| Compound | Space group | System | Functional | Remark | Result | experiment |
|---|---|---|---|---|---|---|
| orthorhombic Co3NiSi8 (cobalt nickel silicide) | Cmmm | uniaxially strained by +2% along [100] | GFN1-xTB (tight binding) | - | energy relative to the unstrained cell 1.930 meV/atom; uniaxial stress, positive in tension 2.581 GPa | - |
| CdGe2SiS5 | Cm | - | DFT-PBE | doubtful: the gap is so narrow that the bands may be inverted | electron effective mass 2.81 m_e | - |
| trigonal GaAlN2 (gallium aluminum nitride) | P3m1 | (0001) in-plane biaxial strain of +1.5% | revPBE+D3(BJ) | - | hole mass (harmonic mean over directions) 0.626 m_e | - |
| trigonal Hg3S2Te | P3m1 | - | DFT (r2SCAN) | - | elastic constant C44 10.46 GPa; Poisson's ratio (Hill average) 0.380; longitudinal speed of sound in a polycrystal 2.973 km/s; transverse speed of sound in a polycrystal 1.307 km/s; elastic Debye temperature 142.9 K | - |
| orthorhombic S (elemental sulfur) | Pmma | - | DFT-PBEsol | - | density 2.864 g/cm³; mean distance to the nearest neighbour 2.322 Å; lattice constant a 7.713 Å; lattice constant b 2.442 Å; lattice constant c 3.947 Å; mean distance from the S site to its 6 nearest neighbours 2.682 Å | S (S8 molecular solid, Fddd): density = 2.07 g/cm³ (298 K) |
| tetragonal YAlGa2N4 (yttrium aluminum gallium nitride) | I-4 | - | DFT (LDA) | - | calculated smallest direct gap 2.464 eV | - |
| trigonal CdSiNSb | P3m1 | under an applied pressure of 1 GPa | DFT (r2SCAN) | - | lattice constant a 3.863 Å; lattice constant c 6.481 Å; density 5.478 g/cm³; mean distance to the nearest neighbour 2.069 Å; shortest distance from Sb to its first shell of neighbours 2.568 Å; longest distance from Sb to its first shell of neighbours 2.865 Å | - |
| hexagonal nickel monoselenide | - | - | DFT (r2SCAN) | - | volume 15.2 Å³/atom | volume = 15.51 Å³/atom (diffraction) |
| cubic Li-In compound LiIn | Pm-3m | - | PET-OMat-S (machine-learned potential) | - | longitudinal speed of sound in a polycrystal 3.261 km/s; transverse speed of sound in a polycrystal 1.914 km/s; elastic Debye temperature 233.7 K | - |
| monoclinic ZrPtSe4 (zirconium platinum selenide) | P2/m | under an applied pressure of 1.5 GPa | r2SCAN+D3(BJ) | - | volume 22.4 Å³/atom | - |
| Mg3Cu5 | C222 | - | DFT-PBE | doubtful: it includes the strain energy of another functional's geometry | formation energy -0.03 eV/atom | - |
| trigonal Al3NP2 | P3m1 | - | PET-OMat-S (machine-learned potential) | - | lowest optical phonon at the zone centre (negative if imaginary) 90.25 cm⁻¹ | - |
| alpha-quartz silicon(IV) oxide | P3221 | (0001) in-plane biaxial strain of -0.8% | DFT-PBE | - | lowest optical phonon at the zone centre (negative if imaginary) 113.7 cm⁻¹; mean electronic relative permittivity 2.437 | unstrained SiO2 (α-quartz, P3121): electronic permittivity = 2.4 |
| NiBr2 | - | sheet | DFT-PBEsol | - | mean in-plane Young's modulus of the sheet 48.79 N/m; largest spin moment on one atom 1.334 μB | - |
| Al3PAsSb | P3m1 | - | PET-OMat-S (machine-learned potential) | - | lowest optical phonon at the zone centre (negative if imaginary) 52.80 cm⁻¹ | - |
| Dy3NiGaS7 | P63 | - | DFT-PBE | - | formation energy -1.76 eV/atom | - |
| trigonal GaB2N2P | P3m1 | - | PBE0 | - | calculated smallest direct gap 2.953 eV | - |
| monoclinic HfNi3Si3Ge | Pm | - | PET-OMat-S (machine-learned potential) | - | volume 13.8 Å³/atom | - |
| triclinic Hf3ZrO8 (hafnium zirconium oxide) | P1 | +4.5% shear deformation between [010] and [001] | DFT-PBEsol | - | energy relative to the unstrained cell 7.191 meV/atom; shear stress 4.448 GPa | - |
| monoclinic HgMn2O4 (mercury manganese oxide) | C2/c | - | WC | - | calculated smallest direct gap 0.588 eV | - |
| SbFeO3 | P4mm | - | DFT (r2SCAN) | doubtful: it includes the strain energy of another functional's geometry | formation energy -1.43 eV/atom | - |
| hexagonal Ti3Co3GeSi2 | P-6 | - | rVV10 | - | volume 13.4 Å³/atom | - |
| Li2NbOsO6 | R3 | - | LAK | - | magnetic moment 0.00 μB/atom | - |
| tetragonal AlVS4 (aluminum vanadium sulfide) | I-4 | at the lattice parameters of AlVSe4 | DFT-PBEsol | - | mean distance to the nearest neighbour 2.176 Å; mean distance from the S site to its 2 nearest neighbours 2.218 Å | - |
| hexagonal WSbCl | P-6m2 | under an applied pressure of 1 GPa | r2SCAN+rVV10 | - | density of states within about 0.2 eV of the Fermi level 0.589 states/eV per atom | - |
| Rb2NaSbCl6 | Fm-3m | on the lattice of Rb2CuSbCl6 | rSCAN | - | electron effective mass 0.56 m_e | - |
| tetragonal ScAlN2 (scandium aluminum nitride) | P4/mmm | (100) in-plane biaxial strain of -2.4% | hybrid DFT (HSE06) | - | calculated band gap 1.59 eV | - |
| As2Se3 (diarsenic triselenide) | - | 2D slab, uniaxially strained by +1.2% along a shortest lattice vector | DFT (LDA) | - | electron affinity 4.70 eV | - |
| 4H-barium manganese trioxide | P63/mmc | (11-20) in-plane biaxial strain of -3% | DFT-PBEsol | not the ground state | strain normal to the (11-20) plane 2.099 % | - |
| orthorhombic Co2Ni3Si10 (cobalt nickel silicide) | Immm | - | MACE-MPA-0 (machine-learned potential) | - | shear modulus (Hill average) 63.81 GPa; Young's modulus (Hill average) 171.8 GPa; Poisson's ratio (Hill average) 0.346; longitudinal speed of sound in a polycrystal 7.504 km/s; transverse speed of sound in a polycrystal 3.637 km/s; elastic Debye temperature 515.0 K | - |
| brookite (titanium(IV) oxide) | - | (010) in-plane biaxial strain of +1.6% | rigid-ion Morse (force field) | - | volume 11.0 Å³/atom | unstrained TiO2 (Pbca): volume = 10.72 Å³/atom (diffraction) |
| As2SiO5 | Cmc21 | on the lattice of Sb2SiO5 | DFT-PBE | - | mean distance to the nearest neighbour 1.732 Å | - |